| Crystal | Space group | Case | measured | Theory | Average volume per atom [Å³/atom] |
|---|---|---|---|---|---|
| zinc-blende ZnTe | - | -1.2% biaxial strain in the (001) plane | unstrained ZnTe (F-43m): volume 28.22 Å³/atom (diffraction) | DFT (PBEsol) | 27.6 |
| monoclinic TiMo3 | P2/m | - | - | SevenNet-l3i5 (machine-learned potential) | 15.8 |